Within r2SCAN+rVV10, Ag₂SnTeSe₂ (Cmc2₁) is found to have a volume per atom of 29.2 Å³/atom.
Tm₄NiAl (F4̄3m) was studied in r2SCAN, where its volume per atom equals 23.5 Å³/atom.
CaPd₂Si (Pnma) was studied in r2SCAN, where its volume per atom equals 17.6 Å³/atom.
Within r2SCAN, Pd2Tl (Pnma) is found to have a volume per atom of 17.4 Å³/atom.
monoclinic BaBiO₃ (C2/m) was studied in r2SCAN+rVV10, where its volume per atom equals 16.4 Å³/atom. Experimentally, it has a volume of 16.42 Å³/atom (diffraction).
Within r2SCAN, Rb₂Mg₅Ga₃ (I4/mmm) is found to have a volume per atom of 27.5 Å³/atom.
BiCuTe₂ (Pnma) was studied in r2SCAN+rVV10, where its volume per atom equals 29.7 Å³/atom.
Hf2ZrN4 (Cmcm) was studied in r2SCAN+rVV10, where its volume per atom equals 11.9 Å³/atom.
Within r2SCAN, Co6Ge2B (Amm2) is found to have a volume per atom of 10.7 Å³/atom.
La₂SbS₅ (P1̄) was studied in r2SCAN, where its volume per atom equals 26.0 Å³/atom.
VW2Mo2 (C2/m) was studied in r2SCAN, where its volume per atom equals 15.3 Å³/atom.
Within r2SCAN, K₂SiAs₂ (Ibam) is found to have a volume per atom of 29.6 Å³/atom.
Ba₂Al₃Ge (Pmm2) was studied in r2SCAN, where its volume per atom equals 30.1 Å³/atom.
BaZnF₄ (Cmc2₁) was studied in r2SCAN+rVV10, where its volume per atom equals 14.5 Å³/atom. Measurements on it find a volume of 14.79 Å³/atom (10 K, diffraction).
Within r2SCAN, ScPtIn (P6̄2m) is found to have a volume per atom of 19.4 Å³/atom.
Within r2SCAN+rVV10, zinc-blende CdTe (F-43m) is found to have a volume per atom of 34.6 Å³/atom. Measurements on it find a volume of 34.01 Å³/atom (diffraction).